DFT results

PBEsol gives bct elemental tin (space group No. 139) a density ρ of 7.521 g/cc, a mean nearest-neighbour distance of 3.269 Å, an a-axis length of 3.511 Å and a mean bond length between the Sn site and its 12 nearest neighbours of 3.350 Å. In experiments on Sn (I4/mmm), a = 3.182, c = 5.831 Å (diffraction). In experiments on Sn (white (β), I41/amd), the density is 7.28 g/cm³ (298 K).
PET-OMat-S (machine-learned potential) gives hexagonal antiperovskite Ba$_3$NBi a volume of 35.8 Å3/atom.
PBE+U gives K1 Na6 O6 V1 (space group No. 166) an E$_f$ of -1.69 eV per atom.
PBE+D3(BJ) gives cassiterite (tin(IV) oxide) (+1.6% biaxial strain in the (001) plane) a volume of 12.7 Å3/atom. In the lab, unstrained SnO2 (P42/mnm) shows a volume of 11.92 Å³/atom (diffraction).
LDA gives NiCl2 (space group P42nm) a magnetization M of 0.00 μB/atom.
rSCAN predicts that copper dialuminide (space group No. 225) (on the lattice of PtAl2) has a D(E) averaged from about 0.2 eV below to about 0.2 eV above E$_F$ of 0.281 states/eV per atom and an average v$_F$ of 11.69 10⁵ m/s.
PET-OMAD-S (machine-learned potential) predicts that Ba2NbTiO6 (space group P4/mmm) (-1% biaxial strain in the (110) plane) has a volume of 12.9 Å3/atom.
PBEsol predicts that Cd5 Pd5 Sr2 (space group No. 187) (+1.2% biaxial strain in the (0001) plane) has a D(E) averaged from about 0.4 eV below to about 0.4 eV above E$_F$ of 0.418 states/eV per atom, a strain energy of 2.436 meV per atom and an average in-plane stress (tensile positive) of 1.495 GPa.
AM05 gives Ge1 Sc3 Sn1 (space group No. 221) an E$_f$ of -0.42 eV per atom.
PBE gives Hg1 Pb3 Se4 (space group No. 166) a volume of 28.5 Å3/atom.
HSE06 predicts that Si1 Sn1 (space group No. 186) has a computed band gap of 0.69 eV.
PBE gives CdCrO2 (space group Cmmm) a volume of 12.8 Å3/atom.
PBE gives Al6 Ta1 Ti1 (space group No. 65) (-1.5% biaxial strain in the (001) plane) a D(E) averaged from about 0.2 eV below to about 0.2 eV above E$_F$ of 0.285 states/eV per atom.
RPBE gives CaFeO2 (space group P4/mmm) a volume of 12.4 Å3/atom. As measured, it has a volume of 12.69 Å³/atom (diffraction).
PBE gives Ga1 In1 N10 Sc8 (space group No. 2) an E$_f$ of -1.47 eV per atom.
Tersoff (force field) gives Ge1 Si2 (space group No. 164) (-2% biaxial strain in the (0001) plane) a strain energy of 11.01 meV per atom and an average in-plane stress (tensile positive) of -4.330 GPa.
LDA gives As1 Na1 (space group No. 19) (at 1 GPa) (remark: doubtful: the cell may not be fully relaxed) a computed min. direct gap of 0.592 eV.
PBE predicts that hafnium zirconate (space group No. 12) (-0.5% biaxial strain in the (010) plane) has a m$_h$* (harmonic average over directions) of 0.713 m0, a strain energy of 0.731 meV per atom and an average in-plane stress (tensile positive) of -2.037 GPa.
PBEsol gives cinnabar-type HgSe (space group P3121) an a-axis length of 4.262 Å, a lattice parameter c of 9.690 Å, a density ρ of 9.137 g/cc, a mean nearest-neighbour distance of 2.550 Å, a shortest Hg–X distance (X in the first shell) of 2.550 Å and a d$_{max}$ from Hg to its first coordination shell of 2.550 Å. When HgSe (zincblende, F-43m) is measured, the density is 8.2 g/cm³ (300 K).
LDA predicts that a 2D sheet of indium(II) telluride (+2% biaxial strain in its plane) has a conduction-band effective mass of 0.13 m0.
rSCAN gives 4H-zinc monosulfide (space group No. 186) (started as P63mc (form 2)) (remark: doubtful: it includes the strain energy of another functional's geometry) an E$_f$ of -0.99 eV per atom. As measured, ZnS (F-43m) has a formation enthalpy of -205.98 kJ/mol (298 K, more stable of two crystalline forms).
PBEsol gives Ag2 Ba1 Se4 Ti1 (space group No. 23) (+1% biaxial strain in the (001) plane) a d$_{max}$ from Se to its first coordination shell of 2.537 Å and a strain perpendicular to the (001) plane of -0.950 %.
PBEsol+D3(BJ) gives alpha-AuO$_2$F$_6$ (+1.5% biaxial strain in the (001) plane) (remark: doubtful: the average over energy may be far from the value at the Fermi level itself, and can even change the other way) a D(E) averaged from about 0.2 eV below to about 0.2 eV above E$_F$ of 0.915 states/eV per atom.
r2SCAN gives Cd1 S2 Te2 Zn3 (space group No. 35) (-1% biaxial strain in the (010) plane) an a-axis length of 8.197 Å, a cell parameter along the b axis of 8.439 Å, a lattice parameter c of 5.774 Å, a density ρ of 5.221 g/cc, a mean nearest-neighbour distance of 2.462 Å and a shortest Cd–X distance (X in the first shell) of 2.564 Å.